* BaGeTe₂ in #166: PBEsol elastic Debye temperature 205.9 K
* Sr₄MgCdP₂As₂ in #6: HSE06 (remark: without LO-TO splitting) highest zone-center phonon frequency 325 cm⁻¹
* ordered Ga₀.₂₅Al₀.₇₅N in #115, -1.2% biaxial strain in the (001) plane: PET-OMAD-S+D3(BJ) (machine-learned potential) volume 10.4 Å³ per atom
* BaMgOPo in #186, +3% biaxial strain in the (0001) plane, other dimensions held: HSE06 calculated band gap 2.48 eV
* Li₂YBiTe₄ in #10: SCAN (remark: doubtful) mean electron effective mass 0.26 electron masses
* BaIr₂Cu in #160: PET-OMat-S (machine-learned potential) lowest optical phonon at the zone centre (negative if imaginary) 49.44 cm⁻¹
* Na₂Au₂Se₃S in #38: r²SCAN volume 23.8 Å³ per atom
* CsLaSeTe in #160: optB88-vdW volume 39.4 Å³ per atom
* GaAl₂P₂N in #44: r²SCAN volume 16.8 Å³ per atom
* Pd₆AgAu₃Sn₂ in #8: r²SCAN calculated band gap 0.00 eV
* Pb₃SiO₈ in #148: M06-2X calculated band gap 3.70 eV
* Ca₃Al in #221: HISS (remark: doubtful) density of states within about 0.2 eV of the Fermi level 0.867 states/eV per atom
* CoPdZn₁₀ in #12: rMS-RPBEl density of states within about 0.4 eV of the Fermi level 0.325 states/eV per atom
* Sc₂Ir₃Ga in #166: r²SCAN formation energy -0.89 eV per atom
* PtAg₃ in #221, +1% uniaxial strain along [001]: vdW-DF2 (remark: without LO-TO splitting) highest zone-center phonon frequency 141 cm⁻¹
* RbInSbH in #156: PBEsol calculated band gap 0.69 eV
* InGa2NAs2 in Imm2, +2.25% shear strain between [100] and [001]: r²SCAN density of states within about 0.2 eV of the Fermi level 0.044 states/eV per atom, energy relative to the unstrained cell 1.783 meV/atom, shear stress 1.270 GPa
* Bi₃Sb₃WO₁₂ in #146: r²SCAN+D3(BJ) volume 15.4 Å³ per atom
* CaPdF₆ in #225, +3% biaxial strain in the (111) plane, other dimensions held: PET-OMat-S (machine-learned potential) energy relative to the unstrained cell 11.03 meV/atom, mean in-plane stress, positive in tension 3.016 GPa
* SrInAs in #156: WC lowest optical phonon at the zone centre (negative if imaginary) 104.8 cm⁻¹
* Ba₂CrSbSO₅ in #107: HSE06 calculated band gap 0.83 eV
* Cd2Sb2O7 in Fd-3m: r²SCAN density 7.058 g/cm³, mean distance to the nearest neighbour 2.040 Å, lattice constant a 10.30 Å, mean distance from the Sb site to its 6 nearest neighbours 1.969 Å [expt.: a = 10.257 Å (powder, X-ray diffraction)]
* InAl₂P₂As in #119, -1.5% biaxial strain in the (110) plane: GFN1-xTB (tight binding) volume 22.6 Å³ per atom
* HfIrAuIn in #216, on the lattice of HfIrCuIn: rMS-RPBEl density of states within about 0.2 eV of the Fermi level 0.500 states/eV per atom, mean Fermi velocity 5.597 10⁵ m/s